barium zinc oxysulfide in Cmcm by PBE0 -> theoretical band gap 4.12 eV; vs measured: band gap = 3.9 eV (powder, diffuse reflectance)
Ba2TbNbO6 in I4/m by r2SCAN (remark: 4f levels left out) -> theoretical band gap 3.60 eV
SrCd2Sb2 in P-3m1, using the r2SCAN-rVV10 relaxed structure by HSE06 -> theoretical band gap 0.64 eV
cesium chromate in Pnma by HSEsol -> theoretical band gap 4.81 eV
CsBa2SnS4Cl in P2_1/c, using the r2SCAN-rVV10 relaxed structure by PBE0 -> theoretical band gap 4.48 eV; vs measured: CsBa2SnS4Cl (α, monoclinic): band gap = 2.6 eV
perovskite barium zirconium sulfide by PBE0 -> theoretical band gap 2.47 eV; vs measured: band gap = 1.92 eV (single crystal, 295 K, band-to-band photoluminescence)
cubic cesium silver antimony chloride, using the r2SCAN-rVV10 relaxed structure by HSE06 -> theoretical band gap 2.15 eV
T′-phase neodymium cuprate, structure optimized with r2SCAN+U by r2SCANh (remark: 4f levels left out) -> theoretical band gap 1.64 eV
PbCl2-type stannous chloride, using the r2SCAN-rVV10 relaxed structure by HSE06 with spin-orbit coupling -> theoretical band gap 3.86 eV; vs measured: band gap = 3.9 eV
CaNb2O6 in Pbcn by rev-vdW-DF2 -> theoretical band gap 3.73 eV
pyrite-type silicon diarsenide by HSE06+D3 -> theoretical band gap 0.00 eV
phosphorus pentaselenide in P2_1/c, using the r2SCAN-rVV10 relaxed structure by HISS -> theoretical band gap 2.35 eV
KCN in Pmmn by r2SCAN+D4 -> theoretical band gap 5.66 eV
CaZn2N2 in P-3m1 by r2SCAN0 -> theoretical band gap 2.89 eV; vs measured: band gap = 1.9 eV (crystalline CaZn2N2, powder, 300 K, optical absorption)
ilmenite NaBiO3 in R-3, on the r2SCAN structure by r2SCAN0 -> theoretical band gap 3.59 eV; vs measured: optical gap = 2.6 eV (at an unstated temperature)
β-Ga2O3 in C2/m by r2SCANh -> theoretical band gap 4.03 eV; vs measured: band gap = 4.6 eV (beta, monoclinic, powder, 300 K, diffuse reflectance)
KInSe2 in C2/c, using the r2SCAN-rVV10 relaxed structure by DD-RSH-CAM with spin-orbit coupling -> theoretical band gap 3.22 eV; vs measured: KInSe2 (C2/c): optical gap = 2.71 eV (at an unstated temperature, from a Tauc plot of absorption, on a film)
aluminum nitride, using the r²SCAN-relaxed structure by r2SCAN with spin-orbit coupling -> theoretical band gap 4.88 eV; vs measured: band gap = 6.2 eV (wurtzite, 300 K, direct)
ZnCr2Se4 in Fd-3m by optB88-vdW -> theoretical band gap 0.10 eV; vs measured: optical gap = 1.28 eV (at room temperature, by optical measurement, on a single crystal)
triclinic ruthenium tetraphosphide, using the r²SCAN-relaxed structure by CAM-B3LYP -> theoretical band gap 4.69 eV; vs measured: band gap = 0.64 eV (h, triclinic, powder, 400 to 550 K, thermal gap, twice the resistivity activation energy, resistivity vs temperature)
Na2In2SiS6 in Cc, on the r2SCAN structure by r2SCANh -> theoretical band gap 3.48 eV; vs measured: band gap = 3.27 eV (monoclinic)
LiCu3TiS4 in P-43m by B3LYP -> theoretical band gap 2.95 eV; vs measured: band gap = 2.23 eV (powder, diffuse reflectance)
zircon-type YAsO4 in I41/amd, on the r2SCAN structure by r2SCANh -> theoretical band gap 5.83 eV
CsBiGeS4 in P21/c by optB86b-vdW -> theoretical band gap 1.76 eV; vs measured: CsBiGeS4 (monoclinic): band gap = 2.28 eV
arsenic triiodide in R-3, using the r2SCAN-rVV10 relaxed structure by an optimally tuned hybrid with spin-orbit coupling -> theoretical band gap 2.86 eV; vs measured: band gap = 2.08 eV (293 K, indirect, optical absorption)
cesium manganese bromide in P6_3/mmc by revPBE+D3 (remark: D3 may have made this false) -> theoretical band gap 2.26 eV
MnGeAs2 in I-42d, on the r2SCAN structure by G0W0 from r2SCAN with spin-orbit coupling -> theoretical band gap 1.48 eV
alpha-selenium dioxide by r2SCANh -> theoretical band gap 4.97 eV
silver chromate in Pnma, using the r²SCAN-relaxed structure by G0W0 from r2SCAN -> theoretical band gap 2.39 eV; vs measured: band gap = 1.75 eV (powder)
Ba2GdInTe5 in Cmc2_1 by PBE0 -> theoretical band gap 2.11 eV
Ca10Ge16B6O51 in Pba2 by PBE0 -> theoretical band gap 5.74 eV
CsYHgSe3 in Cmcm by revPBE -> theoretical band gap 1.46 eV; vs measured: band gap = 2.54 eV (orthorhombic, single crystal, (001) face, measured on (001) crystal face)